Computed values

crystal	symmetry	system	functional	remark	volume [Å3/atom]	experiment
ZrIr2Co	P4/mmm	-	mBEEF	-	14.2	-
Ag3SeH	Pm-3m, cubic	-	DFT (r2SCAN)	-	15.7	-
NiRuAl3	Cmcm	-	DFT (PBEsol)	-	13.1	-
Na2SnCl4	Cmmm, orthorhombic	-	SCAN+rVV10	-	25.4	-
chalcopyrite ZnSiP2	-	+0.8% biaxial strain in the (001) plane	hybrid DFT (HSE06)	-	19.3	-
TaIrGe	P-42m, tetragonal	-	PET-OMat-S (machine-learned potential)	-	18.7	-
Ti5NbIr6	Immm, orthorhombic	-	r2SCAN+SOC	-	15.0	-
Ti4CuNi	P4/mmm, tetragonal	-	hybrid DFT (HSE06)	-	14.9	-
Pb4SnSe2Te3	R-3m, rhombohedral	-	optPBE-vdW	-	33.2	-
Cd3SeTe2	I4/mmm, tetragonal	at 3 GPa	DFT (r2SCAN)	-	25.4	-
Al3Te4	C2/m	-	DFT (PBEsol)	-	25.8	-
Al3NbW2Ag2	Pmm2, orthorhombic	at 3 GPa	HSE12	-	15.9	-
Co5PdGe3	Amm2	-	hybrid DFT (HSE06)	doubtful	13.3	-
Ba2CaNAs	P4/mmm, tetragonal	-	DFT (PBEsol)	-	27.7	-
Eu	P6_3/mmc, hexagonal	-	hybrid DFT (HSE06)	-	51.1	Eu (Im-3m): volume 47.13 Å³/atom (5 K, diffraction)
Nb2Ti3V4	P-3m1, trigonal	-1% biaxial strain in the (0001) plane	PET-OMat-S (machine-learned potential)	-	15.7	-
Ba2Mg4Au2ZnCd	P4mm	-	DFT (r2SCAN)	-	26.4	-
CrO3	Pm-3m, cubic	-	DFT (PBEsol)	not the ground state	8.0	CrO3 (Ama2): volume 14.71 Å³/atom (diffraction)
NaZrPO5	C2/c	+3.6% biaxial strain in the (001) plane	MACE-MPA-0 (machine-learned potential)	-	14.0	-
ordered Cd0.25Zn0.75Se	I-42m, tetragonal	-	DFT (PBEsol)	-	23.7	-
C3S8	P-1, triclinic	-	r2SCAN+rVV10	-	20.3	volume 20.98 Å³/atom (diffraction)
Hf10Ga6N	P-31m	-	DFT (PBEsol)	-	17.7	-
β-TeO3	-	-	DFT (r2SCAN)	-	11.5	volume 11.35 Å³/atom (diffraction)
CuAlTe2	I-42d, tetragonal	+1.5% biaxial strain in the (001) plane	PET-OMAD-S (machine-learned potential)	-	27.3	-
ordered Hf0.2Ti0.8S2	P-3m1, trigonal	-	r2SCAN+D3(BJ)	-	19.7	-
Hf2GaN	R-3m	-	DFT (PBEsol)	-	15.1	-
In2BNP2	Cm	-	SevenNet-l3i5 (machine-learned potential)	-	17.2	-
V8Ge	I4/mmm, tetragonal	-	DFT (r2SCAN)	-	13.4	-
Mn2CuPb	F-43m, cubic	-	PET-OMat-S (machine-learned potential)	-	16.3	-
PtZn	Pmmn	-	DFT (r2SCAN)	-	14.6	PtZn (P4/mmm): volume 14.40 Å³/atom (diffraction)
tetragonal SrSnO3	I4/mcm	at 6 GPa	DFT (PBEsol)	-	12.7	SrSnO3 (Pnma) at ambient pressure: volume 13.13 Å³/atom (diffraction)
RbAgSiH6	P312, trigonal	-	SevenNet-0+D3(BJ) (machine-learned potential)	-	12.4	-